According to GGA-PBE, SiC7 (P-42m) (under -1% of biaxial strain in the (001) plane) has a lattice constant a of 3.773 Å and a lattice constant c of 3.827 Å. According to GGA-PBEsol, Ga2AlP2As (I-4m2) has a lattice constant a of 3.910 Å, a lattice constant c of 16.52 Å, a density of 3.989 g/cm³, a mean distance to the nearest neighbour of 2.382 Å and a shortest distance between two atoms of 2.372 Å. At the GGA-PBEsol level, RuZrTiN3 (P3m1) shows a lattice constant a of 3.185 Å and a lattice constant c of 6.932 Å. At the GGA-PBE level, SnP2O7 (P-1) shows a lattice constant a of 5.161 Å, a lattice constant b of 6.879 Å and a lattice constant c of 8.572 Å. According to PBE+D3(BJ), the point defect Sb_Nb in NbWS4 (P-6m2) (1 in 4) has a lattice constant a of 3.261 Å, a lattice constant c of 12.03 Å, a mean distance from the doped site to its 6 nearest neighbours of 2.588 Å and a change in volume per atom of 2.699 %. According to PBE+D3(BJ), the point defect Ge_In (site 1 of 4) in ordered InSe0.75S0.25 (P3m1) (1 in 16) has a lattice constant a of 3.997 Å, a lattice constant c of 16.42 Å, a mean distance from the doped site to its 4 nearest neighbours of 2.618 Å and a change in volume per atom of -0.328 %. When HfS3 (P21/m) is measured, a = 5.114, b = 3.608, c = 8.974 Å (monoclinic ZrSe3-type, powder XRD, on the paper's own axes) and the density is 5.7 g/cm³. At the r2SCAN+D3(BJ) level, HfS3 (P21/m) shows a lattice constant a of 5.087 Å, a lattice constant b of 3.584 Å, a lattice constant c of 8.950 Å, a density of 5.636 g/cm³, a mean distance to the nearest neighbour of 2.321 Å and a β of the conventional cell of 97.34 °. According to GGA-PBE, Se substituting for As in In4Sb3As (P-43m) (1 in 4) has a lattice constant a of 6.551 Å, a mean distance from the doped site to its 4 nearest neighbours of 2.860 Å and a change in volume per atom of 1.059 %. At the r²SCAN level, the point defect Hg_Al (site 1 of 2) in ScInAl2S6 (R3) (1 in 8) shows a lattice constant a of 6.339 Å, a lattice constant c of 17.08 Å, a mean distance from the doped site to its 6 nearest neighbours of 2.930 Å and a change in volume per atom of 2.057 %. Measurements on HfTiO4 (Pbcn) find a density of 7.21 g/cm³. According to GGA-PBE, HfTiO4 (Pmn21) has a lattice constant a of 3.915 Å, a lattice constant b of 6.239 Å, a lattice constant c of 9.311 Å, a density of 4.240 g/cm³, a mean distance to the nearest neighbour of 1.895 Å and a shortest distance between two atoms of 1.799 Å. Experimentally, ScCo3B2 (P6/mmm) has a = 4.889, c = 2.977 Å (diffraction). At the GGA-PBE level, ScCo3B2 (P6/mmm) shows a lattice constant a of 4.898 Å and a lattice constant c of 2.954 Å. According to GGA-PBEsol, the point defect Au_Cu (next to 2 Al, 6 Cu and 4 Ni) in NiCu2Al (P2/m) (under +3.6% of biaxial strain in the (010) plane (on the ordered crystal's own axes), 12.5% Au) has a lattice constant a of 4.321 Å, a lattice constant b of 2.660 Å, a lattice constant c of 4.450 Å, a mean distance from the doped site to its 12 nearest neighbours of 2.646 Å and a change in volume per atom of 2.014 %. At the r²SCAN level, ZnGeN2 (P3m1) shows a lattice constant a of 3.171 Å and a lattice constant c of 5.298 Å. At the GGA-PBE level, LiBr (I4/mmm) (under +2% of biaxial strain in the (001) plane) shows a lattice constant a of 3.973 Å and a lattice constant c of 5.428 Å. At the PBE+D3(BJ) level, MgSn3O4 (Pmm2) shows a lattice constant a of 3.798 Å, a lattice constant b of 7.704 Å, a lattice constant c of 4.696 Å, a density of 5.372 g/cm³, a mean distance to the nearest neighbour of 2.110 Å and a mean spacing of the layers of 4.696 Å. In the lab, Te (P3221) shows a = 4.457, c = 5.927 Å (trigonal (A8)) and a density of 6.24 g/cm³ (hexagonal-rhombohedral, metallic). At the GGA-PBE level, trigonal Te (P3221) shows a lattice constant a of 4.487 Å, a lattice constant c of 5.950 Å and a density of 6.127 g/cm³. According to GGA-PBEsol, ordered In0.4Al0.6As (Cm) has a lattice constant a of 7.144 Å, a lattice constant b of 20.67 Å and a lattice constant c of 4.129 Å. At the GGA-PBEsol level, RuNiGe4 (R-3m) shows a lattice constant a of 4.057 Å and a lattice constant c of 20.12 Å. At the GGA-PBEsol level, ordered GeS0.5Te0.5 (Cm) shows a lattice constant a of 7.113 Å, a lattice constant b of 3.978 Å and a lattice constant c of 13.09 Å. At the GGA-PBE level, FeNiF4 (Cmmm) shows a lattice constant a of 6.662 Å, a lattice constant b of 6.749 Å and a lattice constant c of 3.204 Å. At the GGA-PBEsol level, the point defect Cl_Se (next to 1 Cd and 3 Zn) in ordered Cd0.5Zn0.5Se (P3m1) (5.56% Cl) shows a lattice constant a of 4.150 Å, a lattice constant c of 6.822 Å, a mean distance from the doped site to its 4 nearest neighbours of 2.680 Å and a change in volume per atom of 1.360 %. According to rev-vdW-DF2, the point defect Al_Ge in Ge2Ti2Te5 (P-3m1) (25% Al) has a lattice constant a of 3.904 Å, a lattice constant c of 17.62 Å, a mean distance from the doped site to its 6 nearest neighbours of 2.902 Å and a change in volume per atom of -0.140 %. Measurements on CsF (Fm-3m) find a = 6.01 Å (rock-salt, 298 K). At the r²SCAN level, NaCl-type CsF shows a lattice constant a of 6.014 Å. At the GGA-PBE level, Fe7Co6Ni (P2/m) shows a lattice constant a of 6.343 Å, a lattice constant b of 2.869 Å and a lattice constant c of 8.964 Å. According to rev-vdW-DF2, BSb (Fmm2) has a lattice constant a of 3.735 Å, a lattice constant b of 7.843 Å, a lattice constant c of 6.432 Å, a density of 4.673 g/cm³ and a mean distance to the nearest neighbour of 2.145 Å. According to GGA-PBE, Se substituting for I in a sheet of HfNI (1 in 8) has a lattice constant a of 3.683 Å, a height between the outermost atoms of 7.110 Å, a mean distance from the doped site to its 12 nearest neighbours of 3.345 Å and a change in area per atom of -1.749 %. At the GGA-PBEsol level, the point defect Rh_Ni (next to 4 Ni and 8 Ru) in Ru3CoNi4 (P2/m) (1 in 16) shows a lattice constant a of 4.449 Å, a lattice constant b of 2.535 Å, a lattice constant c of 8.429 Å, a mean distance from the doped site to its 12 nearest neighbours of 2.583 Å and a change in volume per atom of 1.034 %. According to GGA-PBE, Cd substituting for Li in LiGaAsI (R3m) (25% Cd) has a lattice constant a of 4.246 Å, a mean distance from the doped site to its 4 nearest neighbours of 2.848 Å and a change in volume per atom of 6.212 %. When HfN (cubic, Fm-3m) is measured, the density is 13.94 g/cm³ (theoretical density). According to GGA-PBEsol, HfN (P63/mmc) has a lattice constant a of 3.128 Å, a lattice constant c of 5.391 Å, a density of 14.00 g/cm³, a mean distance to the nearest neighbour of 2.253 Å and a shortest distance between two atoms of 2.253 Å. At the GGA-PBEsol level, ordered InP0.25As0.75 (Pm) shows a lattice constant a of 7.005 Å, a lattice constant b of 4.255 Å, a lattice constant c of 7.377 Å, a density of 5.400 g/cm³, a mean distance to the nearest neighbour of 2.593 Å and a β of the conventional cell of 90.02 °. At the PBE+D3(BJ) level, TiMo2PtS8 (P3m1) shows a lattice constant a of 3.228 Å and a lattice constant c of 23.53 Å. According to r²SCAN, the point defect Nb_Sn (next to 3 S and 3 Se) in ordered SnS1.25Se0.75 (R3m) (1 in 8) has a lattice constant a of 7.496 Å, a lattice constant c of 18.43 Å, a mean distance from the doped site to its 6 nearest neighbours of 2.567 Å and a change in volume per atom of -0.513 %.